Simulation summary

DD-RSH-CAM with spin-orbit coupling predicts that ferroelectric strontium bismuth niobate (using the r²SCAN-relaxed structure) has a calculated band gap of 4.35 eV. Experimentally, it has a band gap of 3.43 eV (orthorhombic).

rVV10 predicts that hexagonal close-packed thulium (remark: 4f moments left out) has a spin magnetic moment μ_S on the thulium atom of 0.00 Bohr magnetons. Measurements on it find an ordered moment of 7 μB (hexagonal, for Tm, neutron diffraction).

r²SCAN+D3 gives tantalum trichloride (C2/m, #12) a spin magnetic moment μ_S on the tantalum atom of 0.00 Bohr magnetons.

B3LYP predicts that post-perovskite CaPtO3 has a calculated minimum direct band gap of 3.44 eV.

revPBE gives dichromium nitride (P-31m, #162) (remark: in its own antiferromagnetic order) a total magnetic moment per atom of 0.00 Bohr magnetons per atom.

PBE0 gives α-beryllium hydride (Ibam, #72) a mean atomic volume of 7.8 Å3/atom. Experiment gives it a volume of 8.09 Å³/atom (diffraction).

MS2 predicts that NbNi3 (Pmmn, #59) has a formation enthalpy of -0.26 eV atom⁻¹. Measurements on it find a formation enthalpy of -130 kJ/mol, or -0.33 eV per atom (give or take 0.049, by calorimetry).

r²SCAN+rVV10 gives wurtzite copper(I) hydride a mean atomic volume of 7.8 Å3/atom. Experiment gives it a volume of 8.36 Å³/atom (diffraction).